Re2S2SeTe [P3m1]
functional: PBE+D3(BJ)
net magnetic moment μ: 0.08 μB/atom

PbSe [#225], in the unit cell of PbS
functional: r2SCAN
Poisson's ratio ν_H in the Hill approximation: 0.303
longitudinal sound speed in the polycrystalline material: 3.760 km s⁻¹
polycrystalline transverse sound velocity: 1.999 km s⁻¹
Debye temperature (elastic): 222.6 K
expt.: unstrained PbSe (Fm-3m): Poisson's ratio 0.29 (300 K, ultrasonic pulse-echo), transverse speed of sound 1.75 km/s (300 K, ultrasonic pulse-echo); unstrained PbSe (NaCl type, Fm-3m): longitudinal speed of sound 3.22 km/s; unstrained PbSe (rock salt, Fm-3m): Debye temperature 153 K (ceramic, calorimetric, low-temperature heat capacity)

GaAlNP [#156]
functional: PBEsol
single-crystal elastic constant C44: 48.51 GPa

β-Co, non-spin-polarized
functional: PBEsol
unit cell dimension a: 3.401 Å
crystal density: 9.948 g/cm3
mean nearest-neighbour (NN) spacing: 2.405 Å
expt.: Co (α (cubic), Fm-3m): density 8.789 g/cm³; Co (β (fcc), Fm-3m): a = 3.548 Å (298 K)